How well do first-principles methods describe MoNiP (P-62m)?

Density. Calculations give 8.052 g/cm³ with GGA-PBEsol, 8.47 g/cm³ with r²SCAN and 8.31 g/cm³ with GGA-PBE. Experiment gives 8.26 g/cm³ (ordered Fe2P (C22) type, measured density).

Band gap. Calculations give 0.00 eV with GGA-PBE, 0.00 eV with LDA, 0.00 eV with PBEsol+DMFT, 0.00 eV with HSE, 0.00 eV with GGA-PBEsol, 0.00 eV with BEEF-vdW, 0.00 eV with optB88-vdW and 0.00 eV with r²SCAN. Measurements give 0 eV (Fe2P type, a metal, no gap).

Lattice constant c. Calculations give 3.707 Å with GGA-PBEsol, 3.735 Å with r²SCAN and 3.747 Å with GGA-PBE. Measurements give 3.668 Å (Fe2P type, 298 K, powder X-ray diffraction).

Lattice constant a. Calculations give 5.794 Å with GGA-PBEsol, 5.852 Å with GGA-PBE and 5.808 Å with r²SCAN. In the lab it is 5.858 Å (Fe2P type, 298 K, powder X-ray diffraction) and 5.861 Å (diffraction).

Volume. Calculations give 12.4 Å³/atom with BEEF-vdW, 12.13 Å³/atom with r²SCAN, 12.35 Å³/atom with GGA-PBE, 11.98 Å³/atom with GGA-PBEsol, 12.34 Å³/atom with PET-OMat-S (machine-learned potential), 11.96 Å³/atom with HSE and 11.99 Å³/atom with MACE-MPA-0 (machine-learned potential). Experiment gives 12.24 Å³/atom (diffraction).

Superconducting temperature. Calculations give 9.7 K with r2SCAN, by McMillan's formula, 9.1 K with r²SCAN and 10 K with r2SCAN, by Allen and Dynes formula. In the lab it is 15.5 K (Fe2P type, resistivity).